First-principles data

In the lab, RhSb3 (Im-3) shows a formation enthalpy of -135.2 kJ/mol (powder, high-temperature direct synthesis calorimetry). Within r2SCANh, RhSb3 [Im-3] is found to have a formation energy of -0.52 eV/atom. As measured, SnCl2 (Pnma) has a band gap of 3.9 eV (300 K, diffuse reflectance). cotunnite-type SnCl2 (structure relaxed with r2SCAN+rVV10) was studied in r2SCAN0, where its calculated least direct gap equals 5.11 eV.